With DFT (PBEsol), we obtain for BaSrO8 [C2] a polycrystalline longitudinal sound velocity of 4.255 km s⁻¹, a speed of sound (shear waves, polycrystal) of 1.976 km s⁻¹ and a ΘD (elastic) of 282.1 K.
Calculations on rhenium aluminum germanide (ReAlGe) [No. 129] with vdW-DF3-opt1 yield a theoretical minimum direct band gap of 0.851 eV.
Calculations on hexagonal molybdenum phosphide with HISS yield an average volume per atom of 13.9 A^3/atom. In experiments on MoP (P-6m2), the volume is 14.35 Å³/atom (diffraction).
Calculations on Si4Ge3Sn [Pm] with DFT (PBEsol) yield an enthalpy of formation of 0.07 eV per atom.
Calculations on Cu2InGaSe2Te2 [No. 5] ((001)-plane biaxial strain: -1.5%) with r²SCAN+rVV10 yield an energy difference ΔE with respect to the unstrained lattice of 3.957 meV atom⁻¹ and a mean biaxial stress (tension positive) of -1.665 GPa.
Calculations on ScSn [Cmcm] with DFT (LDA) yield an average volume per atom of 22.2 A^3/atom.
Calculations on Ti2Ga intermetallic [No. 194] with rMS-RPBEl yield an enthalpy of formation of -0.44 eV per atom. Experimentally, it has a formation enthalpy of -117 kJ/mol (powder, 298 K, direct synthesis calorimetry).
With DFT (PBEsol), we obtain for lead gallium niobium oxide (Pb2GaNbO6) [No. 87] an effective mass of electrons of 0.27 m_e.